MgVF6 [Cm] by PBEsol => volume 13.9 Å³/atom
C18H10Cl2 [P-1], at 2 GPa by HSE06+D3 => volume 9.5 Å³/atom; vs observed: C18H10Cl2 (P-1) at ambient pressure: volume 10.80 Å³/atom (293 K, diffraction)
La$_2$Ni$_4$ZnGa$_3$ intermetallic [P-4m2], uniaxial [110] strain of -1.2% by MACE-MPA-0 (machine-learned potential) => energy relative to the unstrained cell 0.193 meV/atom, uniaxial stress, positive in tension -0.295 GPa
iron(III) telluride [R-3] by PBEsol => energy of formation -0.11 eV/atom
Ru3Ga2B2 [Cmmm], +3.6% uniaxial strain along [001] by r²SCAN => density of states within about 0.2 eV of the Fermi level 0.506 states/eV per atom, energy relative to the unstrained cell 10.15 meV/atom, uniaxial stress, positive in tension 5.412 GPa
Co$_2$IrPd intermetallic [P2$_1$/m] by PET-OMat-S (machine-learned potential) => energy of formation 0.09 eV/atom
titanium selenide (Ti$_2$Se) [P6$_3$/mmc] by AM05 => density of states within about 0.2 eV of the Fermi level 0.593 states/eV per atom
tungsten diselenide [R-3m] by rev-vdW-DF2 => energy of formation -0.31 eV/atom; vs observed: WSe2 (P63/mmc): formation enthalpy -190.2 kJ/mol (298.15 K, third-law evaluation of vapour pressures at 1173-1423 K, uncertainty 10 kJ/mol, Knudsen effusion)
Pd$_2$NiGa intermetallic [P4/mmm] by PBEsol => volume 13.3 Å³/atom
MnFe$_3$Co$_2$Pd$_4$ intermetallic [Pmm2] by PBEsol (remark: doubtful) => volume 12.6 Å³/atom
calcium tin zinc oxide (CaSnZn$_2$O$_4$) [P2/m] by MACE-MPA-0 (machine-learned potential) (remark: without LO-TO splitting) => top optical phonon 451 cm-1
K2InH5 [P4/mmm] by HSE06 => density 2.276 g/cm³, mean distance to the nearest neighbour 2.179 Å, lattice constant a 6.068 Å, lattice constant c 3.925 Å, mean distance from the In site to its 6 nearest neighbours 1.939 Å
FeCo$_{15}$Ni$_4$ intermetallic [P4/mmm], P = 7.5 GPa by r²SCAN => density of states within about 0.4 eV of the Fermi level 0.857 states/eV per atom, spin polarisation near the Fermi level -69.04 %, largest spin moment on one atom 2.784 μB
strontium titanium ruthenium oxide (Sr$_2$TiRuO$_6$) [I4/mmm] by mBEEF => density of states within about 0.4 eV of the Fermi level 0.225 states/eV per atom, spin polarisation near the Fermi level -95.85 %, largest spin moment on one atom 1.426 μB
ZrNi$_8$ intermetallic [I4/mmm], spin-unpolarized by r²SCAN => volume 11.5 Å³/atom
BaSrHgSn [F-43m] by r²SCAN => bulk modulus 31 GPa